Simulation summary

Within Stillinger-Weber (force field), ordered Cd₀.₅Zn₀.₅Te (space group R3m) is found to have a cell volume per atom of 31.0 Å³ per atom.

Within MACE-MPA-0 (machine-learned potential), PtLiSi (space group F4̄3m) (biaxially strained by +1% in the (001) plane) is found to have a min. optical phonon freq. at Γ (imag. as negative) of 233.5 1/cm.

Y₆ScInN₈ (space group C2/m) (uniaxial ε_[100] = +4.5%, ε⊥ = 0) was studied in r²SCAN, where its harmonic average of the effective mass of holes over crystal directions equals 0.527 m0 and its uniaxial stress (tension positive) equals 14.79 GPa.

HfSn₃O₈ (space group Pmm2) was studied in PBE, where its heat of formation equals -1.99 eV per atom.

In5PAs4 (space group I-4m2) was studied in vdW-DF, where its cell volume per atom equals 30.8 Å³ per atom.

TaCo₂ (space group Fd3̄m) was studied in WC, where its DOS at EF equals 1.580 states/eV per atom, its spin polarisation in the vicinity of the Fermi level equals -9.10 % and its maximum spin magnetic moment on a single atom equals 0.169 μB.

Within PBE, ordered Al₀.₂Sc₀.₈N (space group R3̄m) (biaxially strained by +1% in the (0001) plane) is found to have an energy difference ΔE with respect to the unstrained lattice of 3.272 meV per atom and an average of the two in-plane principal stresses (tension taken as positive) of 4.754 GPa.

Within PBE, ZrMoN2 (space group P-3m1) is found to have a density of electronic states g(E) within roughly 0.2 eV on either side of the Fermi level of 0.313 states/eV per atom and an avg. Fermi velocity vF of 3.632 10⁵ m/s.

When Fe (Fm-3m) is measured, the Young's modulus is 120 GPa (austenite (fcc), 1185 K, dynamic technique), the C11 is 154 GPa (fcc, 1428 K), the C12 is 122 GPa (fcc, 1428 K) and the C44 is 77 GPa (γ (fcc), single crystal, 1428 K, adiabatic, approximate). When Fe (α, Im-3m) is measured, the shear modulus is 82 GPa (293 K). Within PET-OMat-S (machine-learned potential), fcc Fe (space group Fm3̄m) (remark: not the ground state) is found to have a Voigt–Reuss–Hill shear modulus of 99.34 GPa, a modulus of elasticity (Hill average) of 226.9 GPa, an elastic stiffness constant C11 of 165.2 GPa, an elastic stiffness constant C12 of 75.93 GPa and an elastic stiffness constant C44 of 168.4 GPa.

InGaAl₂N₄ (space group Pm) (+1.5% [100] uniaxial strain) was studied in GW (G₀W₀@PBEsol), where its calculated energy band gap equals 2.73 eV.

Within PBE, Sr2BiNbO6 (space group P4/mmm) is found to have a density ρ of 6.105 g/cm3, an average nearest-neighbor distance of 2.246 angstrom, a unit-cell parameter a of 4.280 angstrom, a c-axis lattice parameter of 8.512 angstrom and a mean bond length between the Sr site and its 12 nearest neighbours of 3.023 angstrom.

Ge3CO8 (space group C2) was studied in PBEsol, where its electron band mass equals 0.49 m0.

Within LDA, a sheet of SnGeSeTe (-0.8% uniaxial strain along a shortest lattice vector) (remark: doubtful) is found to have an E_vac − E_VBM of 4.16 eV.

Within PBE, Nb₂MnCoSb₂ (space group R3m) (-3% [112̄0] uniaxial strain) is found to have a unit-cell parameter a of 4.240 angstrom, a c-axis lattice parameter of 20.79 angstrom, a density ρ of 8.536 g/cm3, an average nearest-neighbor distance of 2.543 angstrom, a minimum distance from Nb to its nearest neighbors of 2.520 angstrom and a longest Nb–neighbour distance in the first coordination sphere of 2.994 angstrom.

PbSiO₃ (space group Pm3̄m) (biaxially strained by +0.8% in the (111) plane) was studied in PBE (remark: without LO-TO splitting), where its highest phonon wavenumber at q = 0 (without LO–TO splitting) equals 514 1/cm.

Experimentally, CdTe (F-43m) has a volume of 34.01 Å³/atom (diffraction). wurtzite CdTe was studied in PBE+D3(BJ), where its cell volume per atom equals 34.6 Å³ per atom.

ZnBC (space group P6̄m2) was studied in PBE, where its heat of formation equals 0.27 eV per atom.

CsBa2PCl2 (space group P-6m2) was studied in LDA, where its bulk modulus equals 30 GPa.

CuAu-ordered In₀.₅Ga₀.₅Sb (biaxially strained by +1% in the (001) plane) was studied in rSCAN, where its cell volume per atom equals 32.4 Å³ per atom.

Within PBEsol, BaSnTi₂O₆ (space group P4/mmm) (remark: without LO-TO splitting) is found to have a highest phonon wavenumber at q = 0 (without LO–TO splitting) of 699 1/cm.

NbWS2Se2 (space group P-6m2) (at 2 GPa) was studied in PBE, where its density of electronic states g(E) within roughly 0.2 eV on either side of the Fermi level equals 0.483 states/eV per atom.

As measured, unstrained SnSe2 (P-3m1) has a band gap of 1.02 eV. CdI2-type SnSe₂ (biaxially strained by +1% in the (0001) plane) was studied in HSE06+D3(BJ), where its calculated energy band gap equals 0.88 eV.

B1 ScAs (biaxially strained by -1% in the (001) plane) was studied in LDA, where its density of electronic states g(E) within roughly 0.2 eV on either side of the Fermi level equals 0.138 states/eV per atom, its energy difference ΔE with respect to the unstrained lattice equals 3.289 meV per atom and its average of the two in-plane principal stresses (tension taken as positive) equals -2.703 GPa.

Experiment gives BiFeO3 (R3c) a volume of 12.40 Å³/atom (10 K, diffraction). Within r²SCAN, cubic perovskite BiFeO₃ (remark: doubtful) is found to have a cell volume per atom of 11.6 Å³ per atom.